DFT results

| Formula | Symmetry | System | observed | Functional | Result |
|---|---|---|---|---|---|
| monoclinic ScGeTe3 | P21/m | - | - | r²SCAN+rVV10 | V/N 29.7 Å3/atom |
| tetragonal OsSc2Ra | P4/nmm | - | - | DFT (r2SCAN) | enthalpy of formation -0.30 eV per atom |
| tetragonal SrB2C2 | P4/mbm | - | - | DFT (r2SCAN) | incompressibility 134 GPa |
| cubic Al2Y6N | Fm-3m | - | - | DFT (r2SCAN) | V/N 24.6 Å3/atom |
| monoclinic IrBa3O6 | P21/c | - | - | r²SCAN+rVV10 | incompressibility 105 GPa |
| hexagonal NiLiGe(0001) surface | P63/mmc | no spin | - | DFT (r2SCAN) | work function 3.28 eV |
| trigonal W2TaTiZrC5 | P3m1 | - | - | DFT (r2SCAN) | enthalpy of formation -0.53 eV per atom |
| rhombohedral Mo3W3Te8 | R3 | - | - | r²SCAN+rVV10 | enthalpy of formation -0.18 eV per atom |
| trigonal WSeS | P-3m1 | - | WSeS (P3m1): optical gap 1.84 eV (film, 1 layer, photoluminescence band centre); WSeS (alloy, P63/mmc): optical gap 1.77 eV (1 layer, micro-photoluminescence peak) | HSE06+D3 | calculated minimum direct band gap 2.29 eV; calculated E_g (with SOC) 1.06 eV; ρ 9.16 g/cc; energy relative to the most stable decomposition products 10 meV atom⁻¹ |
| orthorhombic AuAg2 | Cmcm | - | - | r²SCAN+D4 | enthalpy of formation -0.04 eV per atom |
| hexagonal AlY4N3 | P63/mmc | - | - | r²SCAN+rVV10 | G-modulus 84 GPa; tensile modulus 206 GPa |
| cubic Ti4LiS8 | F-43m | - | - | DFT-PBEsol | G-modulus 24 GPa; tensile modulus 63 GPa |
| cubic PdGe2 | Fm-3m | - | - | DFT (r2SCAN) | magnetization M 0.00 μB/atom |
| monoclinic MoBi15Sb16Te48 | Cm | - | - | hybrid DFT (HSE06) | calculated band gap 0.61 eV |
| Ti15Ga5Sn4 | I4/mcm | - | - | DFT (r2SCAN) | incompressibility 116 GPa |
| monoclinic W2Zn3TeO12 | P2/c | neutral oxygen-site vacancy | - | hybrid DFT (HSE06) | total magnetic moment change ΔM upon vacancy formation 0.00 Bohr magnetons |